Simulation summary

1. rhombohedral TiPt2S6 in R-3, at 6 GPa: optB88-vdW theoretical direct band gap 0.484 eV
2. monoclinic Pb2H2Cl4 in P2_1/c: rVV10 theoretical direct band gap 1.188 eV
3. trigonal Al6Se5S in P3m1: HSE06+D3(BJ) theoretical direct band gap 3.021 eV
4. In5Ga3N8 in C2/m: r2SCAN meta-GGA theoretical direct band gap 0.694 eV
5. monoclinic C18H14N2S4 in P2_1/c: HSE06+D3(BJ) theoretical direct band gap 3.161 eV, hole effective mass (harmonic mean over directions) 4.372 m_e
6. rhombohedral CBrN in R3m: r2SCANh theoretical direct band gap 6.721 eV
7. BaCaMg4As4 in Cmme: LMBJ theoretical direct band gap 1.222 eV
8. monoclinic BAl3As2P2 in Pm: vdW-DF2 theoretical direct band gap 0.989 eV
9. orthorhombic La4HF3Cl8 in Imm2, at 1.5 GPa: r2SCAN+D3(BJ) theoretical direct band gap 4.430 eV
10. Ge4SiC3 in Pmm2: GW (G0W0 from HSE06) theoretical direct band gap 1.312 eV
11. SiO2 in Cc, +1.5% shear strain between [010] and [001]: WC theoretical direct band gap 6.154 eV; vs experiment: unstrained SiO2 (P42/mnm): optical gap 8.75 eV (single crystal, 290 K, optical absorption threshold)
12. HfZr2S3Se3 in R3: PBEsol+SOC theoretical direct band gap 1.141 eV
13. C5H10N10O2 in P-1, at 0.5 GPa: HSE06+D3 theoretical direct band gap 4.671 eV, hole effective mass (harmonic mean over directions) 4.259 m_e
14. cubic NaCaTlGe in F-43m: HISS (remark: doubtful: the gap is so narrow that the bands may be crossed or inverted) theoretical direct band gap 0.177 eV
15. K3In2Br5 in I4/mmm, -3.6% biaxial strain in the (100) plane: TPSS theoretical direct band gap 1.661 eV
16. monoclinic NaSeO2F in P2_1/m: HSE06 hybrid DFT theoretical direct band gap 5.784 eV